DFT results

- Sb2O3 (space group Fd-3m): HSE06+D3 mean atomic volume 17 Å³ per atom [observed: volume 17.10 Å³/atom (diffraction)]
- Ti6ZnSn (space group P-6m2): DFT-r2SCAN mean atomic volume 17 Å³ per atom
- Mg2Cd2TeSe3 (space group C2): HSEsol mean atomic volume 28 Å³ per atom
- ZnInGaO4 (space group P21/m): DFT-HSE06 mean atomic volume 12 Å³ per atom
- In2Ga4O9 (space group C2/m): r2SCAN+rVV10 mean atomic volume 12 Å³ per atom
- Sc3GeS2 (space group Immm): DFT-PBEsol mean atomic volume 18 Å³ per atom
- AcNi2Si2 (space group C2/c): DFT-r2SCAN mean atomic volume 17 Å³ per atom
- Li3AsO4 (space group Pmn21): DFT-HSE06 mean atomic volume 10 Å³ per atom
- CaCe2ThN4 (space group I4/mmm): DFT-r2SCAN mean atomic volume 17 Å³ per atom
- BaAgTeF (space group P4/nmm): r2SCAN+rVV10 mean atomic volume 24 Å³ per atom
- MgPt2Ge (space group Cmcm): r2SCAN+rVV10 mean atomic volume 16 Å³ per atom
- Sr4Al2O6(O2) (space group P1): DFT-r2SCAN mean atomic volume 15 Å³ per atom
- Ho2MgGeO6 (space group P21/c): DFT-r2SCAN mean atomic volume 11 Å³ per atom
- Cs2KMoCl6 (space group Fm-3m): DFT-HSE06 mean atomic volume 32 Å³ per atom
- SrNiSn (space group P21/c): DFT-r2SCAN mean atomic volume 25 Å³ per atom
- ScZr2In (space group I4/mmm): DFT-r2SCAN mean atomic volume 23 Å³ per atom